First-principles data

r2SCAN+rVV10 predicts that hexagonal In3MoS2 (P-6m2) has a magnetic moment of 0.00 μ_B/atom.
r2SCAN+rVV10 gives monoclinic PdSe6Ta2 (C2/m) an E_form of -0.79 eV per atom.
r2SCAN, from the Fermi surface predicts that cubic MgN4Ti3 (Pm-3m) has a mean plasma frequency of 5.61 eV.
r2SCAN+rVV10 predicts that Li3ScMo2Ir6 (Immm) has an E_form of -0.36 eV per atom.
r2SCANh gives trigonal As4Si19 (P3m1) a calculated smallest valence-to-conduction band separation at the same k-point of 1.23 eV, a calculated density of 2.91 g/cm3 and a signed distance to the hull of all other phases (positive above) of 31 meV per atom.
HSE06 predicts that orthorhombic carborundum (SiC) (Pbca) has a calculated smallest valence-to-conduction band separation at the same k-point of 3.43 eV, a calculated density of 3.18 g/cm3 and a signed distance to the hull of all other phases (positive above) of 58 meV per atom. In experiments on SiC (3C, F-43m), the smallest direct gap is 6.0 eV (298 K). In experiments on SiC (phase not stated), the density is 3.21 g/cm³ (pore-free).
r2SCAN+rVV10 predicts that CdGe6Te7 (Cm) has an average volume per atom of 27.2 Å^3/atom.
r2SCAN predicts that monoclinic AlBa2O5Y(1 0 -1) (P21/m) (remark: may be polar) has a surface energy γ of 2.05 J/m2.
a Pourbaix diagram (r2SCAN, with tabulated energies of ions and oxides) predicts that Pd6SiSb2 (P-62m) (pH: 7) has an energy above the Pourbaix hull at pH = 7 and E = 1.23 V of 2.13 eV per atom, a mole fraction of constituent elements other than O and H leached or evolved as gas at 1.23 V, pH 7 of 33 % and a PBR based on oxygen-containing solid products (pH 7, 1.23 V) of 1.0.
r2SCANh gives monoclinic tristrontium tellurate (Sr3TeO6) (P21/c) an average volume per atom of 14.8 Å^3/atom. Measurements on Sr3TeO6 (P-1) find a volume of 14.36 Å³/atom (296 K, diffraction).
an optimally tuned hybrid (PBE-based, with a spin-orbit correction) predicts that tetragonal As4CsCuHg5Se8Te4 (I-4) has a calculated difference between the minimum direct gap and the fundamental gap with the optimally tuned hybrid functional of 0.03 eV.
HSE06 gives monoclinic Ca2O8SnTi2 (C2/m) a calculated smallest valence-to-conduction band separation at the same k-point of 4.84 eV.
r2SCAN gives rhombohedral CSe3Th4 (R-3m) an E_form of -1.47 eV per atom.
r2SCAN gives hexagonal BaGe2Pt3 (P6/mmm) an average volume per atom of 19.7 Å^3/atom.
r2SCAN predicts that (NH4)2PbBiTe2F3 (R3m) has an E_form of -0.92 eV per atom.
HSE06 predicts that ZnIn3SnP5 (C222) has a calculated smallest valence-to-conduction band separation at the same k-point of 1.36 eV.